[r2SCAN] Ti3TaNb2W3Al3 in Imm2, -1% biaxial strain in the (001) plane: cell volume per atom = 16.3 Å3/atom
[r2SCAN] BaSr3Pd in Pm-3m: formation enthalpy = -0.28 eV per atom
[rev-vdW-DF2] HfZrSe3Te in P3m1, +2% biaxial strain in the (0001) plane: DOS within ~0.2 eV of EF = 0.146 states/eV per atom, energy difference ΔE with respect to the unstrained lattice = 7.469 meV/atom, mean biaxial stress (tension positive) = 2.261 GPa
[HSE06] GaAlPSb in Pmm2: computed Eg = 0.96 eV
[PBEsol] Cs4AuBr3 in Cmmm: computed minimum direct band gap = 3.519 eV
[r2SCAN] CaPdAl6 in P4/mmm: 300 K lattice-scattering resistivity in the basal plane = 10.72 μΩ cm, phonon-limited resistivity along the c axis at 300 K = 15.68 μΩ cm, EPC constant λ = 0.314, electronic MFP λe (T = 300 K) = 13.86 nm
[LDA] Sn5GeSi3C in Cm: DOS within ~0.2 eV of EF = 0.066 states/eV per atom
[r2SCAN] Ag in R-3m: resistivity ρ at 300 K = 2.0 μΩ cm; vs experimental value: Ag (Fm-3m): resistivity 1.6 μΩ cm (bulk)
[r²SCAN+SOC] Ca3AuAl3Ge2 in P-62m: cell volume per atom = 20.6 Å3/atom
[r2SCAN] BeO in I4/m: static relative permittivity = 6.1; vs experimental value: BeO (P63mc): static permittivity 6.6
[revTPSS] YCoC2 in Amm2: computed Eg = 0.00 eV
[WC] ScInGaN3 in P3m1, at 3 GPa: cell volume per atom = 10.9 Å3/atom
[MACE-MPA-0 (machine-learned potential)] ScRh3 in P63/mmc: cell volume per atom = 15.3 Å3/atom; vs experimental value: ScRh3 (Pm-3m): volume 14.83 Å³/atom (diffraction)
[PET-MAD-S 1.6 (machine-learned potential)] CsBe4P2As in P4/mmm: elastic stiffness constant C44 = 33.62 GPa, polycrystalline Poisson's ratio ν (Hill average) = 0.193, vL (polycrystal) = 5.446 km/s, transverse elastic wave velocity in the polycrystal = 3.358 km/s, θD from elastic constants = 423.1 K
[vdW-DF2] RbAgC2 in P4/mmm: cell volume per atom = 28.0 Å3/atom
[r2SCAN] pyrite-type SiN2, +1% uniaxial strain along [111]: energy difference ΔE with respect to the unstrained lattice = 1.986 meV/atom, uniaxial tensile stress (negative in compression) = 8.684 GPa
[MACE-MPA-0+D3(BJ) (machine-learned potential)] K5AuAs2 in R-3m: GH = 8.35 GPa, isotropic Young's modulus in the Voigt–Reuss–Hill (VRH) scheme = 22.32 GPa, elastic stiffness constant C11 = 40.37 GPa, elastic stiffness constant C12 = 20.11 GPa, elastic stiffness constant C13 = 7.69 GPa, elastic stiffness constant C33 = 52.78 GPa
[LDA] ScZr2Zn6 in P6/mmm (remark: doubtful: it includes the strain energy of another functional's geometry): formation enthalpy = -0.31 eV per atom
[r2SCAN] Rb2NaIrO6 in Fm-3m: 589 nm refractive index = 2.432, 193 nm refractive index = 2.448
[LDA] KLi2F3 in I4/mmm: mh* (harmonic average over directions) = 2.014 m0
[rigid-ion Morse (force field)] α-quartz SiO2 in P3221: cell volume per atom = 12.7 Å3/atom; vs experimental value: volume 12.62 Å³/atom (diffraction)
[PET-OMat-S (machine-learned potential)] Ga4Al2N3As3 in P-4m2: elastic stiffness constant C44 = 58.67 GPa, polycrystalline Poisson's ratio ν (Hill average) = 0.261, empirically predicted hardness HV = 8.125 GPa, vL (polycrystal) = 5.794 km/s, transverse elastic wave velocity in the polycrystal = 3.295 km/s, θD from elastic constants = 426.3 K
[r2SCAN] CdBe4S2Se3 in Imm2, -3% uniaxial strain along [010] (remark: without LO-TO splitting): ω_max(Γ) = 615 cm^-1
[PBEsol] Ba2LiAuO4 in P4/mmm: electron effective mass m* = 0.36 m0